Experiment gives HfSiO4 (I41/amd) a volume of 10.73 Å³/atom (diffraction).
Q: What does DFT (LDA) give for hafnon (hafnium silicate)?
A: The volume is 10.5 A^3/atom.